CoFe2Ti3 (space group P4/mmm) by r²SCAN => V/N 13.2 Å³/atom
MnWHf (space group Imma) by r²SCAN => G-modulus 87.7 GPa, modulus of elasticity in tension 227 GPa, Poisson's ratio ν 0.29, crystal density 14 g cm⁻³, K 181 GPa, elastic anisotropy index Aᵁ 0.20
CuDy2Ge4O12 (space group P-1) by r²SCAN => effective mass of holes at 18° to the bc-plane normal 2.5 m₀, hole effective mass mh* at 7° from the (001) normal 2.6 m₀, hole mass mh at 16° off the b-axis 23 m₀
LaB2O4F (space group Pbca) by r²SCAN => O 2p orbital occupancy per atom 4.8, centroid of the occupied O 2p PDOS (E_VBM = 0) -2.61 eV, F 2p orbital occupancy per atom 5.5, centroid of the occupied F 2p PDOS (E_VBM = 0) -2.39 eV
VNaCs2Br6 (space group Fm-3m) by r2SCAN+U+rVV10 => conduction-band effective mass 9.10 m₀
Mg2Rh3Ge (space group P-3m1) by r²SCAN => average Bader volume of Mg 4.9 Å³, average Bader volume of Rh 20.2 Å³, average Bader volume of Ge 13.8 Å³
RhLiK2H6 (space group P-3m1) by r²SCAN => average K Bader charge 0.82 e, average Li Bader charge 0.87 e, average Rh Bader charge 0.08 e, average H Bader charge -0.43 e
CuPt2Mg (space group I4/mmm) by r²SCAN => ε″ (interband, 3 eV) 11, ε″ (interband, 5 eV) 5.9
Zn9Pt2Ca (space group I4_1/amd) by r²SCAN => Fermi-level density of states g(EF) in the presence of SOC 0.49 per eV per atom, cohesive energy including spin-orbit coupling 2.54 eV per atom
Mn12N5 (space group P-31m) by r²SCAN => Js 0.012 T, spin polarization at the Fermi level 4 %
VPbCsI6 (space group P1) by r2SCAN+U+rVV10 => conduction-band effective mass 11.00 m₀
Zr3Ti2Ga3 (space group P63/mcm) by r²SCAN => V/N 18.7 Å³/atom; vs measured: volume = 18.94 Å³/atom (diffraction)
Mg5Rh2AgIn2 (space group P4/mbm) by r²SCAN => average Mg Bader charge 1.47 e, average Rh Bader charge -2.40 e, average Ag Bader charge -1.77 e, average In Bader charge -0.40 e
AlY4Te3 (space group Cmmm) by r2SCAN+rVV10 => EFG Vzz (Al) 1.21 ×10²¹ V/m², ηQ(Al) 0.21, absolute value of the nuclear quadrupole coupling constant of aluminum 4.29 MHz, highest pure quadrupole resonance frequency of aluminum 1.28 MHz
Cu3YPb2Sr2O8 (space group Pmna) by r²SCAN => electron effective mass me* along the c direction 0.70 m₀, electron effective mass along the a axis 0.71 m₀, b-axis electron effective mass 2.8 m₀
Y6FeI10 (space group P-1) by r2SCAN+rVV10 => shortest Y–Fe bond length 2.57 Å, shortest Y–I bond length 3.00 Å